Computed values

According to PBEsol, KCuCl<sub>2</sub> (space group I-42d) (+0.75% (001) biaxial strain) has a calculated band gap of 1.34 eV.
According to r2SCAN, Li<sub>6</sub>AsSb (space group P-6m2) has a mean atomic volume of 17.8 Å3/atom.
According to PBEsol+DMFT, ZrNb2ReS8 (space group P3m1) ((0001) plane strained biaxially by +0.8%) has a largest long-lived d-shell local moment in the paramagnetic state of 0.286 μ_B, a max. instantaneous d moment of 1.700 μ_B and an effective mass enhancement of 1.164.
According to HSE06, Mg<sub>2</sub>CdZnO<sub>4</sub> (space group P-4m2) (+2% (001) biaxial strain) has a calculated direct band gap of 2.928 eV.
At the HISS+SOC level, In<sub>2</sub>TeSe (space group Cm) (+3% uniaxial deformation along [010], cell otherwise fixed) shows a calculated band gap of 1.12 eV.
At the r2SCAN level, chalcopyrite CuAlSe<sub>2</sub> (space group I-42d) shows a calculated band gap of 1.52 eV. As measured, it has a band gap of 2.67 eV (295 K).
According to PET-OMat-S (machine-learned potential), Mn2CoGe (space group F-43m) (-3% biaxial strain in the (001) plane, other dimensions held) has a lowest Γ-point phonon frequency excluding acoustic modes (imaginary reported as negative) of 236.1 cm^-1.
At the PBEsol level, W<sub>2</sub>GaC (space group R3m) (at the lattice parameters of V<sub>2</sub>GaC) (remark: without LO-TO splitting) shows a highest Γ-point phonon frequency of 810 cm^-1.